Computed values

Within r²SCAN+rVV10, In<sub>2</sub>GaAlO<sub>6</sub> [R3] is found to have a hole mass (harmonic mean over directions) of 1.677 m_e and an energy of mixing from In3AlO6 and Ga3AlO6 in the R3 structure of 5.516 meV/atom.

Within DFT (PBEsol), SnGeSi4 [Imm2] (remark: doubtful: the gap is so narrow that the bands may be inverted) is found to have a hole mass (harmonic mean over directions) of 0.153 m_e.

Pb<sub>3</sub>S<sub>2</sub>Se [Imm2] was studied in AM05, where its hole mass (harmonic mean over directions) equals 0.152 m_e.

A 2D sheet of W<sub>3</sub>S<sub>5</sub>Se [Cm] (1 monolayer) was studied in r²SCAN+D3(BJ) (remark: doubtful), where its hole mass (harmonic mean over directions) equals 0.409 m_e.

Al5InN2P4 [Pm] was studied in TPSS, where its hole mass (harmonic mean over directions) equals 0.364 m_e.

NaGeNO [Pca2<sub>1</sub>] was studied in DFT (PBE), where its hole mass (harmonic mean over directions) equals 2.902 m_e.

Within rev-vdW-DF2, CdCl<sub>2</sub> [R-3m] (remark: doubtful) is found to have a hole mass (harmonic mean over directions) of 1.282 m_e.

Within r2SCAN meta-GGA, Zn<sub>4</sub>Se<sub>2</sub>STe [Pmm2] (remark: doubtful) is found to have a hole mass (harmonic mean over directions) of 0.454 m_e.

Within vdW-DF2, InGaSSe [Cm] is found to have a hole mass (harmonic mean over directions) of 0.206 m_e.

BiSbCr<sub>2</sub>O<sub>6</sub> [R3] was studied in DFT (PBE) (remark: doubtful: the gap is so narrow that the bands may be inverted), where its hole mass (harmonic mean over directions) equals 0.560 m_e.

YInAlGaO<sub>6</sub> [R3] was studied in DFT-LDA, where its hole mass (harmonic mean over directions) equals 2.101 m_e.

Be<sub>2</sub>Zn<sub>3</sub>S<sub>2</sub>Te<sub>3</sub> [Cm] was studied in DFT (PBE), where its hole mass (harmonic mean over directions) equals 0.276 m_e.

Within GLLB-SC, SnZnS2 [R3m] is found to have a hole mass (harmonic mean over directions) of 0.632 m_e.

Within PW91, GeBi<sub>2</sub>Te<sub>4</sub> [R3m] is found to have a hole mass (harmonic mean over directions) of 0.212 m_e.

Within r²SCAN+D3(BJ), a 2D sheet of HfZr<sub>2</sub>Se<sub>6</sub> [R-3] (N = 2 layers) is found to have a hole mass (harmonic mean over directions) of 0.203 m_e.

MgP<sub>2</sub>SnS<sub>6</sub> [C2] was studied in r²SCAN+rVV10, where its hole mass (harmonic mean over directions) equals 0.991 m_e.

HfZrSe<sub>4</sub> [C2/m] was studied in r²SCAN+D3(BJ), where its hole mass (harmonic mean over directions) equals 0.324 m_e.

MgCd<sub>4</sub>Se<sub>5</sub> [Cm] was studied in DFT (PBE), where its hole mass (harmonic mean over directions) equals 0.228 m_e.

Within DFT (PBE), Zn<sub>5</sub>CdS<sub>2</sub>Se<sub>4</sub> [R3] is found to have a hole mass (harmonic mean over directions) of 0.297 m_e.

Within PBE+D3(BJ), a 2D sheet of SnO [Pmn2<sub>1</sub>] (N = 4 layers) is found to have a hole mass (harmonic mean over directions) of 1.781 m_e.

Hf<sub>2</sub>PtNiGe<sub>2</sub> [R3m] was studied in DFT (PBEsol), where its hole mass (harmonic mean over directions) equals 0.564 m_e, its shear modulus (Hill average) equals 73.74 GPa, its Young's modulus (Hill average) equals 191.3 GPa, its elastic constant C11 equals 257.3 GPa and its elastic constant C12 equals 111.6 GPa.

Pb<sub>4</sub>HfSnSb<sub>2</sub>O<sub>13</sub> [Cm] was studied in DFT (PBEsol) (remark: doubtful), where its hole mass (harmonic mean over directions) equals 1.380 m_e.

SrMgAlTaO<sub>6</sub> [F-43m] was studied in r2SCAN meta-GGA (remark: doubtful), where its hole mass (harmonic mean over directions) equals 1.283 m_e.

MoSeTe [P6<sub>3</sub>mc] was studied in optB88-vdW, where its hole mass (harmonic mean over directions) equals 1.091 m_e.

MgSiO3 [C2/m] was studied in DFT (PBE), where its hole mass (harmonic mean over directions) equals 2.658 m_e.

Within DFT-LDA, 3R-MoS2 [R3m] is found to have a hole mass (harmonic mean over directions) of 0.675 m_e. Experimentally, MoS2 (2H, P63/mmc) has a hole mass of 0.8 m_e (in the basal plane, 20 K, ARPES).

A sheet of ZrNCl [R-3m] (2 layers) was studied in LDA (VWN), where its hole mass (harmonic mean over directions) equals 1.617 m_e.

Cd<sub>3</sub>SSe<sub>2</sub> [Cmc2<sub>1</sub>] was studied in r2SCAN meta-GGA, where its hole mass (harmonic mean over directions) equals 0.315 m_e.

Within r2SCAN meta-GGA, La2AlGaO6 [R-3] (remark: doubtful) is found to have a hole mass (harmonic mean over directions) of 1.633 m_e.

Sn<sub>2</sub>HfGe<sub>3</sub>Si<sub>2</sub>O<sub>16</sub> [Pmm2] was studied in DFT (PBE), where its hole mass (harmonic mean over directions) equals 1.566 m_e.

Within r²SCAN+rVV10, Pb<sub>7</sub>S<sub>6</sub>Se [C2/m] (remark: doubtful) is found to have a hole mass (harmonic mean over directions) of 0.136 m_e.

MgInAlO4 [R3m] was studied in DFT (PBE), where its hole mass (harmonic mean over directions) equals 2.529 m_e.